* Au2HgSnS2Te2 (space group Fmm2): r²SCAN+D3(BJ) atomic volume 28.2 Å^3/atom
* tetragonal Rb5RhTeO2 (space group P4/mmm): PBEsol atomic volume 33.0 Å^3/atom
* L12 VRh3, +1.6% biaxial strain in the (111) plane: TM atomic volume 13.8 Å^3/atom [experiment: unstrained VRh3 (Pm-3m): volume 13.66 Å³/atom (diffraction)]
* tetragonal Al2GeS (space group I-42d), at 4 GPa: PET-OMAD-S (machine-learned potential) atomic volume 20.6 Å^3/atom